DFT results

Li4AsH (space group I41/a)
functional: PBE
hole effective mass (harmonic mean over directions): 0.983 m_0

FePdPt2 (space group P4/mmm)
functional: EAM (force field)
remark: not the ground state
bulk modulus: 260 GPa

rock-salt LiCl (space group Fm-3m)
functional: PBE
V/N: 17.3 A^3/atom
observed: volume 17.00 Å³/atom (diffraction)

In4TeSeS2 (space group P3m1)
functional: SevenNet-0+D3(BJ) (machine-learned potential)
remark: without LO-TO splitting
highest Γ-point phonon frequency: 256 cm^-1

Hg4S2SeTe (space group P3m1), P3m1 order with 20% unlike pairs
functional: r2SCAN
V/N: 29.3 A^3/atom

HfSi3O8 (space group Cmmm)
functional: rSCAN
calculated bandgap energy: 4.01 eV

SrLaGaO4 (space group I4mm), +1.5% biaxial strain in the (110) plane
functional: PBEsol
lattice parameter a: 3.847 Å
c: 12.68 Å
density ρ: 6.379 g/cm3
mean nearest-neighbour distance: 2.124 Å
shortest O nearest-neighbour distance: 1.931 Å
maximum distance from O to its first-shell neighbors: 2.432 Å
observed: unstrained SrLaGaO4 (K2NiF4 type, I4/mmm): density 6.388 g/cm³

HfVS4, two-dimensional crystal, +1% biaxial strain in its plane
functional: MS2
work function: 6.16 eV

CdHgSeTe (space group Pmm2)
functional: PET-OMat-S (machine-learned potential)
E_f: -0.35 eV atom⁻¹

w-BN, +1% biaxial strain in the (0001) plane
functional: r2SCAN
lowest zone-center optical phonon frequency (negative if imaginary): 485.8 cm^-1
mean clamped-ion dielectric constant: 4.479
observed: unstrained BN (cubic, F-43m): electronic permittivity 4.5 (300 K)

rock-salt GeTe (space group Fm-3m), at 4 GPa
functional: PBEsol
lattice parameter a: 5.785 Å
density ρ: 6.868 g/cm3
mean nearest-neighbour distance: 2.893 Å
average Ge-site bond length (6 nearest neighbors): 2.893 Å
observed: GeTe (rock salt, Fm-3m) at ambient pressure: a = 5.996 Å; GeTe (β, cubic, Fm-3m) at ambient pressure: density 6.19 g/cm³

NbPt2S6 (space group C2/m)
functional: PET-OMat-S (machine-learned potential)
remark: doubtful: it includes the strain energy of another functional's geometry
E_f: -0.46 eV atom⁻¹

1T-HfS2 (space group P-3m1)
functional: HSE06
calculated direct band gap: 2.693 eV

SbI3, two-dimensional crystal, +1.6% biaxial strain in its plane
functional: PET-OMat-S (machine-learned potential)
ΔE vs. the undeformed cell: 1.544 meV/atom
mean normal membrane stress (tension positive): 0.235 N/m

MoAu7 (space group Fm-3m)
functional: PET-OMat-S (machine-learned potential)
V/N: 17.9 A^3/atom

TiWO5 (space group I4mm), at 3 GPa
functional: HSE06
calculated direct band gap: 2.058 eV